PET-MAD-S 1.6 (machine-learned potential) predicts that LiYS2 (lithium yttrium sulfide) (R-3m) has a V/N of 20.4 Å^3/atom.
PET-OMAD-S+D3(BJ) (machine-learned potential) predicts that GaAl2Sb3 (gallium aluminum antimonide) (P3m1) has a V/N of 28.0 Å^3/atom.
PET-OMAD-S (machine-learned potential) gives RbBe2BO3F2 (R32) a V/N of 12.7 Å^3/atom. As measured, RbBe2BO3F2 (R32) has a volume of 12.53 Å³/atom (293 K, diffraction).
SevenNet-0 (machine-learned potential) gives rutile VO2 (P42/mnm) (remark: doubtful: it relaxed to a cell whose proportions differ from the given one's by over 8%) a V/N of 10.3 Å^3/atom. When VO2 (P42/mnm) is measured, the volume is 9.77 Å³/atom (diffraction).
PET-OMat-S (machine-learned potential) gives CaHoPd2 (Fm-3m) (-1.5% biaxial strain in the (001) plane) (remark: not the ground state) a V/N of 21.2 Å^3/atom.
PET-OMat-S (machine-learned potential) gives the Nb-Co-Pt compound NbCo2Pt (P4/mmm) a V/N of 13.4 Å^3/atom.
PBEsol predicts that Na2CrO2 (sodium chromium oxide) (Immm) has a V/N of 13.4 Å^3/atom.
CHGNet 0.3.0 (machine-learned potential) predicts that CsK3Cl4 (cesium potassium chloride) (Pm-3m) (+1.6% equibiaxial strain in (001)) has a V/N of 36.2 Å^3/atom.
PBEsol predicts that In2Ti4BO (P-3m1) has a V/N of 15.0 Å^3/atom.
PBEsol predicts that cubic perovskite TiBaO3 ([110] axis strained uniaxially by +0.5%) has a V/N of 12.5 Å^3/atom. In the lab, unstrained TiBaO3 (Pm-3m) shows a volume of 13.61 Å³/atom (diffraction).
PET-MAD-S 1.6 (machine-learned potential) predicts that Ge3SSeTe (Cm) has a V/N of 24.6 Å^3/atom.
SevenNet-l3i5 (machine-learned potential) gives CaSc2SnO6 (calcium scandium tin oxide) (R-3) a V/N of 13.6 Å^3/atom.
PET-OMat-S (machine-learned potential) predicts that Ti3Pd3GeSi2 (P-62m) (-2.4% biaxial strain in the (0001) plane) has a V/N of 15.1 Å^3/atom.
r2SCAN predicts that cubic perovskite AlBiO3 (Pm-3m) has a V/N of 10.6 Å^3/atom.
PBEsol predicts that La3FeAl2O9 (lanthanum iron aluminum oxide) (P4/mmm) ([001] axis strained uniaxially by -1%) has a V/N of 10.9 Å^3/atom.
r2SCAN predicts that cubic CoLaO3 (Pm-3m) has a V/N of 11.1 Å^3/atom. In experiments on it, the volume is 11.15 Å³/atom (diffraction).
PET-OMat-S (machine-learned potential) gives HfTa2ZrSi4 (hafnium tantalum zirconium silicide) (Pmm2) (-2% equibiaxial strain in (001)) a V/N of 17.1 Å^3/atom.
RPBE gives Cs2PbSnCl6 (P4/m) a V/N of 37.2 Å^3/atom.
PBEsol gives VIrSi2 (Pmc21) a V/N of 13.3 Å^3/atom.
LDA predicts that CaSnO2 (calcium tin oxide) (Pmma) has a V/N of 14.7 Å^3/atom.
LDA predicts that AlBNP (P-6m2) has a V/N of 14.0 Å^3/atom.
MACE-MPA-0 (machine-learned potential) predicts that the Pt-Zn-Sn compound Pt3Zn3Sn2 (Pmm2) ([100] axis strained uniaxially by +2%) has a V/N of 17.2 Å^3/atom.
PBEsol+SOC predicts that hcp Ta (P63/mmc) has a V/N of 18.1 Å^3/atom. Experimentally, Ta (P-421m) has a volume of 18.34 Å³/atom (diffraction).
MACE-MPA-0 (machine-learned potential) predicts that wurtzite AlN (P63mc) (+2% biaxial strain in the (0001) plane) has a V/N of 10.9 Å^3/atom. In experiments on unstrained AlN (P63mc), the volume is 10.43 Å³/atom (diffraction).
rev-vdW-DF2 predicts that Sb2STe2 (Cm) (at 3 GPa) has a V/N of 27.6 Å^3/atom.
PBEsol predicts that In2NAs (P3m1) (-1.5% equibiaxial strain in (10-10)) has a V/N of 21.0 Å^3/atom.
MACE-MPA-0 (machine-learned potential) gives ScZr3Si4 (scandium zirconium silicide) (Imm2) (+2% equibiaxial strain in (001)) a V/N of 18.2 Å^3/atom.
MACE-MPA-0 (machine-learned potential) predicts that CuAlSn2O6 (R3) has a V/N of 11.3 Å^3/atom.
PBE predicts that the Al-Ni compound Al3Ni (Pm-3m) has a V/N of 14.2 Å^3/atom.
r2SCAN gives Zn2AsBr (R3m) ([11-20] axis strained uniaxially by +2.25%) a V/N of 25.8 Å^3/atom.
PBE+D3 predicts that InBNP (P3m1) has a V/N of 16.8 Å^3/atom.
LDA predicts that Ba4PbSn5O15 (P4/mmm) has a V/N of 13.6 Å^3/atom.